First-principles data

According to DFT-HSE06, Ga2Al4O9 (P-3c1) has a calculated least direct gap of 6.72 eV, a calculated band gap with spin-orbit coupling of 6.67 eV, a density of 4.90 g/cm³ and an energy above competing phases of 18 meV/atom.
According to DFT-HSE06, Tl2Ba3O6 (I4/mmm, No. 139) has a calculated least direct gap of 1.41 eV and a calculated band gap with spin-orbit coupling of 0.06 eV.
At the DFT-HSE06 level, Ca5Cu2Ga2As4S2 (R-3m, No. 166) shows a calculated least direct gap of 0.49 eV.
According to r2SCAN+U, alpha-MoO3 (Pnma) has a calculated least direct gap of 3.30 eV. As measured, MoO3 (orthorhombic alpha-MoO3, Pnma) has a smallest direct gap of 3.2 eV (nanostructure, diffuse reflectance spectroscopy).
According to DFT-HSE06, Zn4Ga3Al5O16 (P2) has a calculated least direct gap of 5.35 eV, a calculated band gap with spin-orbit coupling of 5.31 eV, a density of 5.24 g/cm³ and an energy above competing phases of 5 meV/atom.
At the HSE06+D3 level, CdCl2·H2O (C2/m, No. 12) shows a calculated least direct gap of 1.67 eV, a calculated band gap with spin-orbit coupling of 1.52 eV, a density of 3.28 g/cm³ and an energy above competing phases of 58 meV/atom.
At the DFT-HSE06 level, zincblende GeC (F-43m, No. 216) shows a calculated least direct gap of 4.49 eV and a calculated band gap with spin-orbit coupling of 2.37 eV.
At the DFT-HSE06 level, ScNbN2 (P63/mmc, No. 194) shows a calculated least direct gap of 0.43 eV and a calculated band gap with spin-orbit coupling of 0.37 eV.
According to DFT-HSE06, HfSn3O8 (Cmmm, No. 65) has a calculated least direct gap of 3.72 eV and a calculated band gap with spin-orbit coupling of 3.72 eV.
At the DFT-HSE06 level, Ta5NbIr4Pt2Al4Sb2 (C2) shows a calculated least direct gap of 0.31 eV and a calculated band gap with spin-orbit coupling of 0.35 eV.
According to DFT-HSE06, TlBa2SbO6 (C2/m) has a calculated least direct gap of 1.49 eV.
According to DFT-HSE06, SiC (Pnnm, No. 58) has a calculated least direct gap of 3.76 eV. In the lab, SiC (3C, F-43m) shows a smallest direct gap of 6.0 eV (298 K).